[vdW-DF-cx] GeTiO2Se in #25: average volume per atom = 15.7 Å³/atom
[PET-OMAD-S (machine-learned potential)] PTO (PbTiO3) in #160: average volume per atom = 12.3 Å³/atom; vs measured: PbTiO3 (P4mm): volume 12.68 Å³/atom (298 K, diffraction)
[DFT (PBEsol)] HfZr2Cr in Pmmm, -1% biaxial strain in the (010) plane: average volume per atom = 19.0 Å³/atom
[DFT-LDA] wurtzite GaN in P63mc, +2% biaxial strain in the (0001) plane: average volume per atom = 11.8 Å³/atom; vs measured: unstrained GaN (P63mc): volume 11.52 Å³/atom (diffraction)
[MACE-MPA-0 (machine-learned potential)] NiBe in Pm-3m: average volume per atom = 9.0 Å³/atom
[rigid-ion Morse (force field)] Ti3GeO8 in #156: average volume per atom = 22.6 Å³/atom
[DFT (PBE)] HfRuSi4 in Amm2, at 4 GPa: average volume per atom = 14.5 Å³/atom
[PW91] cesium aluminate (CsAlO2) in #227: average volume per atom = 17.3 Å³/atom; vs measured: volume 16.60 Å³/atom (diffraction)
[DFT (PBE)] Ca4PSbO in #107, (001) biaxial strain, ε = +1.6%: average volume per atom = 24.8 Å³/atom
[DFT (PBEsol)] rock-salt zirconium mononitride, P = 8 GPa: average volume per atom = 11.4 Å³/atom; vs measured: ZrN (Fm-3m) at ambient pressure: volume 11.99 Å³/atom (diffraction)
[DFT (PBE)] Fe3Pd2 in #166: average volume per atom = 13.6 Å³/atom
[PET-OMat-S (machine-learned potential)] Chevrel-phase Mo6NaSe8, P = 2 GPa: average volume per atom = 20.5 Å³/atom; vs measured: Mo6NaSe8 (R-3) at ambient pressure: volume 20.66 Å³/atom (300 K, diffraction)